Simulation summary

PBE+D3 run on ordered AlAs₀.₅Sb₀.₅ (space group R3m), (11-20)-oriented surface, t_film = 4.2 Å finished: theoretical band gap = 1.74 eV
DFT-PBEsol run on intermetallic Nb₂WMo₂ (space group R-3m), (10-11)-oriented surface, t_film = 11.3 Å finished: work function = 3.48 eV
DFT-PBE run on MgCd2Zn2S5 (space group R3m), Se substituting for S (site 2 of 5), 1 in 20 finished: substitution energy = 0.42 eV
DFT (r2SCAN) run on hcp Hf (space group P63/mmc), (10-10) surface, 8.2 Å film (remark: doubtful: it includes the strain energy of another functional's geometry) finished: surface energy = 2.08 J/m²
DFT-PBEsol run on InTe (indium telluride) (space group P6₃/mmc) finished: theoretical band gap = 0.00 eV [lab value: InTe (tetragonal TlSe-type, I4/mcm): band gap 0.4 eV (77 K, scanning tunnelling spectroscopy)]
DFT-PBEsol run on Ta₂O₅ (tantalum oxide) (space group Pmmn) finished: volume = 13.8 Å³ per atom [lab value: Ta2O5 (Pmmm): volume 12.73 Å³/atom (diffraction)]
rev-vdW-DF2 run on rhombohedral Bi2Se3 (space group R-3m), sheet, 1 layer finished: cleavage energy = 0.31 J/m²
DFT-PBE run on epsilon-Sn₂Au, (100)-oriented surface, t_film = 7.1 Å finished: surface energy = 0.52 J/m²
DFT (r2SCAN) run on TaPbS₂ (tantalum lead sulfide) (space group P6₃/mmc), neutral Pb on the S site, calculated in a cell of 32 atoms finished: density of states within about 0.4 eV of the Fermi level = 0.344 states/eV per atom
optB88-vdW run on ordered Sn₀.₂Si₀.₈C (space group R3m), neutral Sn on the Si site (site 3 of 4), 30 atoms per supercell, pure elements as reference (remark: doubtful: it includes the strain energy of another functional's geometry) finished: defect formation energy = 2.75 eV
DFT (LDA) run on intermetallic W₂Re, slab cut parallel to the (001) plane, parent-cubic {110} orientation, thickness of about 13 Å, with replacement of the outermost tungsten by niobium finished: work function = 4.87 eV
PBE+D3(BJ) run on Ga₃Se₂S (space group Cm), 2D sheet, 2-layer slab (remark: doubtful) finished: electron affinity = 4.16 eV
HSE06@PBE run on periclase (MgO), (001)-oriented surface, t_film = 6.3 Å finished: electron affinity = 1.44 eV [lab value: MgO (Fm-3m): electron affinity 0.85 eV]
DFT-PBEsol run on zinc-blende AlP (space group F-43m), (110)-oriented surface, t_film = 13.6 Å finished: ionization potential = 5.70 eV
DFT-PBEsol run on ordered Cd₀.₅Hg₀.₅S (space group R3m), (11-20)-oriented surface, t_film = 8.3 Å finished: electron affinity = 4.64 eV
HSE06@PBE run on Na3SbS4 (space group I-43m), (001) surface, 7.1 Å film finished: theoretical band gap = 3.31 eV